1. Cs2Li4PSb [Pmm2]: DFT (r2SCAN) (remark: without LO-TO splitting) top optical phonon 455 cm⁻¹
2. CuIr₃Sr₂ [R3̄m]: DFT (PBEsol) (remark: without LO-TO splitting) top optical phonon 202 cm⁻¹
3. zinc hexafluorostannate [Fm3̄m]: PET-MAD-S 1.6 (machine-learned potential) (remark: without LO-TO splitting) top optical phonon 652 cm⁻¹
4. ordered MgS₀.₅Se₀.₅ [I4̄2d], (001) biaxial strain, ε = -2%: DFT (PBEsol) (remark: without LO-TO splitting) top optical phonon 344 cm⁻¹
5. In2GaN3 [P3m1]: DFT (PBEsol) (remark: without LO-TO splitting) top optical phonon 654 cm⁻¹
6. In₂NiPd [P4/mmm]: DFT (PBEsol) (remark: without LO-TO splitting) top optical phonon 194 cm⁻¹
7. θ-aluminum(III) oxide [C2/m], +0.8% [100] uniaxial strain: DFT (PBEsol) (remark: without LO-TO splitting) top optical phonon 820 cm⁻¹ [expt.: unstrained Al2O3 (corundum, R-3c): highest zone-centre phonon = 751 cm⁻¹ (ceramic, Raman backscattering)]
8. InNbO4 [P2/c], +1.5% shear strain between [100] and [010]: DFT (r2SCAN) (remark: without LO-TO splitting) top optical phonon 808 cm⁻¹ [expt.: unstrained InNbO4 (P2/c): highest zone-centre phonon = 817 cm⁻¹ (powder, Raman spectroscopy)]